First-principles data

We ran PBEsol on a Si dopant on a P site (SiP) (site 1 of 2) in sodium yttrium pyrophosphate in P2$_1$, No. 4 (1 in every 8 substituted) and found that its calculated widest gap near the Fermi level is 5.191 eV and its calculated gap between filled and empty levels is 0.034 eV.
We ran HSE06 on a Ni dopant on a Cr site (NiCr) in Mg$_2$InCr$_3$S$_8$ in R$\bar{3}$m, No. 166 (1 in every 6 substituted) (remark: not the ground state) and found that its calculated widest gap near the Fermi level is 0.885 eV, its calculated gap between filled and empty levels is 0.689 eV, its net spin moment of the cell is 16 μB and its largest spin moment on one atom is 2.995 μB.
We ran HSE06 on a Sb dopant on a Te site (SbTe) (4-fold site) in K$_6$InTe$_4$Cl in P6$_3$mc, No. 186 (1 in every 8 substituted) and found that its calculated widest gap near the Fermi level is 1.800 eV, its calculated gap between filled and empty levels is 0.000 eV, its net spin moment of the cell is 1 μB and its largest spin moment on one atom is 0.396 μB.
When a neutral P vacancy (VP) (site 1 of 4) in GaAl$_4$P$_4$As in Cm, No. 8 (30-atom host supercell) is calculated with HSE12 (remark: doubtful: the k-mesh, or the interpolation on it, may be too coarse), the calculated widest gap near the Fermi level is 1.743 eV, the net spin moment of the cell is 0.250 μB and the largest spin moment on one atom is 0.029 μB.
When Cl substituting for O (4-fold site) in MgCuVO4 in Cmcm (1 in 16) is calculated with evGW@r²SCAN, the calculated widest gap near the Fermi level is 3.152 eV and the calculated gap between filled and empty levels is 3.152 eV.
When a sheet of CdHgTe$_2$ is calculated with HSEsol, the calculated widest gap near the Fermi level is 2.334 eV and the calculated gap between filled and empty levels is 2.334 eV.
We ran HSE06 on a Sn dopant on a P site (SnP) (4-fold site) in RbKAuP in Amm2, No. 38 (1 in every 8 substituted) and found that its calculated widest gap near the Fermi level is 0.754 eV, its calculated gap between filled and empty levels is 0.515 eV, its net spin moment of the cell is 1 μB and its largest spin moment on one atom is 0.176 μB.
We ran r²SCAN+rVV10 on In$_7$Te$_{10}$ in R32, No. 155 and found that its calculated widest gap near the Fermi level is 1.370 eV and its calculated gap between filled and empty levels is 1.370 eV.
When a Sb dopant on a Se site (SbSe) (site 3 of 3) in Sr$_4$SSe$_3$ in P2/c, No. 13 (1 in every 12 substituted) is calculated with evGW0@r²SCAN (remark: doubtful), the calculated widest gap near the Fermi level is 1.313 eV.
We ran DD-RSH-CAM on MgCdZn$_2$Te$_4$ in P3m1, No. 156 and found that its calculated widest gap near the Fermi level is 2.408 eV and its calculated gap between filled and empty levels is 2.408 eV.
We ran HSE06 on the neutral Ag self-interstitial (Ag$_\text{i}$) in FrAgGeF$_6$ in P312, No. 149 (27-atom host supercell) and found that its calculated widest gap near the Fermi level is 2.674 eV, its calculated gap between filled and empty levels is 0.835 eV, its net spin moment of the cell is 1 μB and its largest spin moment on one atom is 0.328 μB.
We ran evGW0@r²SCAN on Cd$_5$STe$_4$ in Cm, No. 8 and found that its calculated widest gap near the Fermi level is 1.360 eV and its calculated gap between filled and empty levels is 1.360 eV.
We ran r²SCAN+rVV10 on Pb$_5$SnS$_5$Se in P3m1, No. 156 and found that its calculated widest gap near the Fermi level is 0.454 eV and its calculated gap between filled and empty levels is 0.454 eV.
Experimentally, undoped Ba2V2O7 (P-1) has a band gap of 3.09 eV (powder, UV-visible absorption edge). When an Y dopant on a Ba site (Y$_\text{Ba}$) in barium pyrovanadate in C2/m, No. 12 (25% Y doping) is calculated with HSE06, the calculated widest gap near the Fermi level is 3.960 eV, the calculated gap between filled and empty levels is 0.170 eV, the net spin moment of the cell is 1 μB and the largest spin moment on one atom is 0.363 μB.
When a neutral Pt vacancy (VPt) in TiPtS$_2$Se$_2$ in Pm, No. 6 (24-atom host supercell) is calculated with HSE06, the calculated widest gap near the Fermi level is 1.070 eV and the calculated gap between filled and empty levels is 1.070 eV.
When K$_8$Sc$_4$In$_4$PO$_{15}$ in Cm, No. 8 is calculated with HSE06, the calculated widest gap near the Fermi level is 1.793 eV, the calculated gap between filled and empty levels is 1.412 eV and the largest spin moment on one atom is 0.506 μB.